DFT results

We ran DFT (r2SCAN) on Si5Se6 in C2/m and found that its average volume per atom is 21 Å³/atom.
When Hf2ZrVMn2Si4 in Cm (+1.6% [010] uniaxial strain) is calculated with HISS+SOC, the density of states within about 0.2 eV of the Fermi energy is 0.338 states/eV per atom.
When VHg in P21/m is calculated with DFT (PBEsol), the density of states within about 0.2 eV of the Fermi energy is 1.069 states/eV per atom and the ⟨v_F⟩ is 2.648 10⁵ m/s.
We ran r2SCAN+D3(BJ) on C31H19N3 in Cc (ε_biax = -0.5% in the (001) plane) (remark: doubtful: the cell isn't fully relaxed) and found that its hole effective mass (harmonic mean over directions) is 4.201 m_e and its average in-plane normal stress (+ tensile, − compressive) is -0.012 GPa.
When Pd4Te3SeCl8 in Cm is calculated with EV93, the computed band gap is 0.9 eV.
When D019 Ti3Al (ε_biax = -1.2% in the (10-10) plane) is calculated with hybrid DFT (HSE06), the average volume per atom is 16 Å³/atom. When unstrained Ti3Al (P63/mmc) is measured, the volume is 16.72 Å³/atom (300 K, diffraction).
When Y2CoNi4Si3 in P-4m2 is calculated with PBEsol+DMFT, the long-time d-shell moment in the paramagnet (maximum over sites) is 1.167 μB, the largest unscreened (instantaneous) d-shell local moment is 1.696 μB and the quasi-particle mass in units of the bare band mass is 2.393.
When Pb2MgZn3S6 in Pm is calculated with DFT (LDA), the computed lowest direct bandgap is 1.399 eV.
We ran MACE-MPA-0 (machine-learned potential) on Mn2Fe5Pt3 in P2/m and found that its G_Hill is 81.19 GPa, its polycrystalline Young's modulus (Hill) is 207.7 GPa, its Hill-averaged Poisson ratio is 0.279, its polycrystalline longitudinal sound velocity is 4.645 km/s, its S-wave velocity of the polycrystalline material is 2.572 km/s and its Debye temperature (elastic) is 361.1 K.
We ran MACE-MPA-0+D3(BJ) (machine-learned potential) on Mg2Hg6S5Se3 in P3m1 (ε_biax = +1.2% in the (11-20) plane) and found that its E(ε) − E(0) is 1.511 meV per atom and its average in-plane normal stress (+ tensile, − compressive) is 0.783 GPa.
When MoPt3 in R-3m is calculated with DFT (r2SCAN), the Debye temperature (elastic) is 286.0 K.
When Rb2AuNiF6 in Fm-3m is calculated with DFT (PBEsol), the density of states within about 0.2 eV of the Fermi energy is 0.127 states/eV per atom, the spin polarisation of the electronic states near the Fermi level is 91.84 % and the max. atomic spin moment m_s is 1.012 μB.